crystal & symmetry & system & functional & remark & bulk modulus [GPa] & expt. \\
\hline
ScGaAlN3 & P3m1, no. 156 & - & GGA-PBE & - & 215 & - \\
rock-salt zinc oxide & Fm-3m, no. 225 & - & MACE-MPA-0+D3(BJ) (machine-learned potential) & - & 195 & bulk modulus 202.5 GPa (powder, 300 K, high-pressure X-ray diffraction) \\
Mn6AlBSb & P-6, no. 174 & - & PET-OMat-S (machine-learned potential) & - & 105 & - \\
Zr2Sn3O10 & Cmmm & - & MACE-MPA-0 (machine-learned potential) & - & 180 & - \\
L12 TiPt3 & - & on the lattice of VPt3 & r²SCAN & - & 281 & - \\
Cu2CdPb & Fm-3m & - & GGA-PBEsol & - & 81 & - \\
ordered Sn0.5Ge2Si0.5N4 & C2/m, no. 12 & - & PET-OMAD-S (machine-learned potential) & - & 223 & - \\
ordered In0.5Sc0.5N & P-4m2, no. 115 & - & PET-OMAD-S (machine-learned potential) & - & 136 & - \\
ordered Sn0.5Ge0.5 & P6_3/mmc, no. 194 & - & PET-OMat-S (machine-learned potential) & - & 45 & - \\
In4P3As & Pm & - & PET-MAD-S 1.6+D3(BJ) (machine-learned potential) & - & 65 & - \\
BaAuBi & P63/mmc & - & r²SCAN & - & 44 & - \\
CoCuNi & P3m1 & - & EAM (force field) & - & 155 & - \\
CaZrCd4Sb4 & P2/m, no. 10 & - & PET-OMAD-S (machine-learned potential) & doubtful: it relaxed to a cell whose proportions differ from the given one's by over 8% & 53 & - \\
NiCuSn2 & Pmma & - & SevenNet-l3i5 (machine-learned potential) & - & 93 & - \\
GaBN2 & P-4m2, no. 115 & - & GGA-PBEsol & - & 264 & - \\
magnesium oxide & P4_2/mnm, no. 136 & on the lattice of ZnO & PET-OMat-S (machine-learned potential) & - & 102 & unstrained MgO (halite, Fm-3m): bulk modulus 162 GPa \\
Ba2YbSbO6 & Fm-3m, no. 225 & - & MACE-MPA-0+D3(BJ) (machine-learned potential) & - & 99 & - \\
In3GaAl2Sb6 & P3m1 & - & PET-OMat-S (machine-learned potential) & - & 41 & - \\
GeSi2N4 & Pm, no. 6 & - & GGA-PBEsol & - & 221 & - \\
2H-WS2 & P63/mmc & - & r2SCAN+rVV10 & - & 60 & bulk modulus 61 GPa \\
tin & I4/mmm, no. 139 & - & r²SCAN & - & 39 & Sn (I41/amd): bulk modulus 53 GPa \\
KMgP & P4/nmm, no. 129 & - & RPBE & - & 26 & - \\
rhombohedral antimony & R-3m, no. 166 & - & GGA-PBE & - & 35 & bulk modulus 38.7 GPa (trigonal, single crystal, 298 K, Reuss value from single-crystal elastic constants) \\
Fe3Co3Ni2 & Pmmm, no. 47 & - & PET-OMat-S (machine-learned potential) & - & 164 & - \\